With HSE12, we obtain for a nanosheet of plumbous iodide (P3m1, no. 156) (4 ML) a calculated band gap of 3.26 eV. As measured, PbI2 (R-3m) has a band gap of 2.98 eV (film, 1 layer, scanning tunnelling spectroscopy).
With HSE, we obtain for the (1 1 0) surface of Ag2GeSbS4 (Pmn21, no. 31) (10.3-Å-thick slab) a calculated band gap of 2.13 eV.
With GGA-PBEsol, we obtain for the (10-10) surface of Fe6Ge2P (P-62m) (16.4 Å film) a calculated band gap of 0.00 eV.
Calculations on the (0 1 0) surface of CrAgSrTe3 (P21/m, no. 11) (8.4-Å-thick slab) with HSEsol yield a calculated band gap of 0.49 eV.